Calculated properties

Within DFT-r2SCAN, Mn2NdGe2 (space group I4/mmm, no. 139) (remark: 4f moments left out) is found to have a max. atomic moment of 3.64 Bohr magnetons, a magnetization of 0.00 T, an absolute spin polarisation at the Fermi level of 0.00 % and a min(E_non-FM) − EFM of -76 meV per magnetic atom. In the lab, it shows an ordered moment of 2.7 μB (for Mn, 2 K, neutron diffraction) and a saturation moment per atom of 1.2 μB (ThCr2Si2 type, powder, 4.2 K, at 20 kOe, Faraday method).
Within DFT-r2SCAN, TlAs3O8 (space group P-3, no. 147) is found to have a hole polaron level above the VBM of 2.05 eV, an energy gain upon hole self-trapping of 0.90 eV and a STH level depth on oxygen of 0.00 eV.
Within r²SCAN+rVV10, InPdMg (110) (space group F-43m, no. 216) is found to have an electron work function of 4.07 eV.
Within DFT-r2SCAN, B2 CoFe (110) (remark: on (110), O next to Fe, H to Co and Fe) is found to have a r2SCAN H2O* dissociation barrier of 0.58 eV, an energy barrier for dissociating gaseous H2O on the surface (r²SCAN) of 0.13 eV and an ETS(H2O dissociation, r²SCAN) of 0.129 eV.
Within DFT-HSE06, Y16C7OS8 (space group P-1, no. 2) (spin polarization neglected) is found to have a mean atomic volume of 18.6 Å³/atom.
Within r²SCAN+rVV10, In4MnZnS8 (space group Cm, no. 8) is found to have a mean atomic volume of 22.9 Å³/atom.
Within DFT-r2SCAN, Lu3SbO7 (space group Cmcm, no. 63) is found to have a bulk modulus K of 175 GPa.
Within DFT-r2SCAN, TlHg5Dy3 (10-10) (space group P63/mcm, no. 193) (remark: on the DyHg2 side of (10−10), next to Dy) is found to have a r2SCAN H2* dissociation barrier of 0.33 eV, an energy barrier for dissociating gaseous H2 on the surface (r²SCAN) of 0.092 eV and an ETS(H2 dissociation, r²SCAN) of 0.09 eV.
Within r²SCAN+rVV10, V2FeSe5 (space group Cmcm, no. 63) is found to have an E_exf of 19.59 meV Å⁻².
Within HSE06 with spin-orbit coupling where it matters, at 300 K, ordered Mg0.5Cd0.5GeP2 (space group I-4, no. 82) is found to have a HSE06 hole DOS mass of 0.48 m₀.
Within DFT-r2SCAN, Ti3GeO (space group Cmcm, no. 63) is found to have a crystal density of 5.79 g/cc, a signed distance to the hull of all other phases (positive above) of 6 meV/atom, a cohesive energy of 5.70 eV/atom and a D(EF) of 0.46 per eV per atom.
SrMn7O12 (space group Im-3) was studied in DFT-r2SCAN, where its formation energy equals -2.23 eV/atom.
In2Na2GeSe6 (space group Cc, no. 9) was studied in r²SCAN+rVV10, where its mean atomic volume equals 28.3 Å³/atom. Experimentally, it has a volume of 28.33 Å³/atom (293 K, diffraction).
CuPrSrSe3 (012) (space group Pnma, no. 62) was studied in DFT-r2SCAN, where its E_surf equals 0.58 J/m^2.
Within r²SCAN+rVV10, CrRbSe2 (space group R3m, no. 160) is found to have a bulk modulus K of 51 GPa.
Within r²SCAN+rVV10, calibrated, FeIn3Al8Sb12 (space group P1) (element: Fe) is found to have a Fe-57 chemical isomer shift of 0.21 mm/s.